PBEsol run on cubic perovskite CsCdBr3 (Pm-3m) finished: VRH shear modulus G = 13.65 GPa, Hill Young's modulus E_H = 35.52 GPa, elastic stiffness c11 = 54.39 GPa, elastic stiffness c12 = 17.45 GPa, elastic stiffness c44 = 11.13 GPa [expt.: CsCdBr3 (P63/mmc): shear modulus = 7.7 GPa (G66, approximate)]
PBE run on orthorhombic GeSiO4 (C222_1) (remark: doubtful) finished: m_h* (harmonic average over directions) = 5.186 m0
SCAN run on orthorhombic Si5C7 (Amm2), at p = 1.5 GPa finished: theoretical bandgap = 0.00 eV
LDA run on cubic MoCo (Pm-3m) (remark: not the ground state) finished: D(E) averaged from about 0.2 eV below to about 0.2 eV above E_F = 2.014 states/eV per atom, average Fermi velocity = 2.716 10⁵ m/s, spin polarisation near the Fermi level = -33.79 %, largest on-site spin moment = 0.998 Bohr magnetons
PBE0@PBE run on monoclinic CdZnS2 (Cm) finished: theoretical bandgap = 3.31 eV
GFN1-xTB (tight binding) run on orthorhombic NbWMo2S8 (Pmm2), uniaxial strain ∥ [100]: +1.6% finished: atomic volume = 17.3 A^3/atom
PBE+D3(BJ) run on trigonal ZrSnS3Te (P3m1) finished: atomic volume = 24.1 A^3/atom
PBE0@PBE run on Li6SiMoO8 (Pm), -1.5% biaxial strain in the (001) plane finished: theoretical bandgap = 5.37 eV
PBE run on skutterudite-type NiSb3, under biaxial strain of -1.5% in the (110) plane finished: atomic volume = 24.4 A^3/atom
AM05 run on CuInSiO4 (I212121), at 3 GPa finished: D(E) averaged from about 0.4 eV below to about 0.4 eV above E_F = 0.391 states/eV per atom
r²SCAN run on ZrCo6Ge6 (P6/mmm), +3% biaxial strain in the (0001) plane finished: D(E) averaged from about 0.4 eV below to about 0.4 eV above E_F = 0.643 states/eV per atom
rVV10 run on CuZnSn2O6 (R3) finished: D(E) averaged from about 0.2 eV below to about 0.2 eV above E_F = 0.408 states/eV per atom, spin polarisation near the Fermi level = -99.98 %, largest on-site spin moment = 0.631 Bohr magnetons
GW (G₀W₀@PBE) run on cubic SrSnO3 (Pm-3m) finished: theoretical bandgap = 3.04 eV [expt.: SrSnO3 (perovskite, Pnma): optical gap = 4.06 eV]
PBE run on zinc blende BAs finished: theoretical bandgap = 1.20 eV [expt.: band gap = 1.82 eV (zincblende)]
PET-OMat-S (machine-learned potential) run on orthorhombic SiSn (Fmmm), under biaxial strain of -3.6% in the (010) plane, other dimensions fixed finished: strain energy = 31.85 meV per atom, ⟨σ_∥⟩ (tension positive) = -5.249 GPa
rev-vdW-DF2 run on monoclinic MnPS3 (C2/m), uniaxial strain ∥ [010]: -1.5% finished: largest on-site spin moment = 4.146 Bohr magnetons, strain energy = 1.338 meV per atom, uniaxial stress (+ tensile, − compressive) = -1.379 GPa [expt.: unstrained MnPS3 (C2/m): ordered moment = 4.43 μB (for Mn, by neutron diffraction)]
MACE-MPA-0 (machine-learned potential) run on cubic Na3SbO4 (I-43m) finished: ΔH_f = -1.59 eV/atom [expt.: Na3SbO4 (phase not stated): formation enthalpy = -352 kcal/mol (298 K)]
PET-OMAD-S (machine-learned potential) run on orthorhombic MoWO5 (Amm2) finished: θ_D from elastic constants = 485.0 K
PBE run on hexagonal Na6AsBi (P-6m2) finished: compression modulus = 20 GPa
PBEsol run on Ru finished: D(E) averaged from about 0.2 eV below to about 0.2 eV above E_F = 0.763 states/eV per atom, average Fermi velocity = 7.009 10⁵ m/s
PBE run on tetragonal CaPbSn2Se6 (P4/mmm) finished: D(E) averaged from about 0.2 eV below to about 0.2 eV above E_F = 0.435 states/eV per atom
r²SCAN+rVV10 run on cubic NiFe (Pm-3m) finished: net spin moment = 1.87 μB per atom [expt.: Fe0.5Ni0.5 (alloy, Fm-3m): saturation moment per atom = 1.56 μB (single crystal, 300 K, disordered, volume magnetization)]
LAK run on rhombohedral Cs6OCl4 (R-3c) (remark: doubtful) finished: m_h* (harmonic average over directions) = 5.715 m0
PBEsol run on tetragonal Ti2Ta2NbCo5 (P4/mmm) finished: D(E) averaged from about 0.2 eV below to about 0.2 eV above E_F = 1.114 states/eV per atom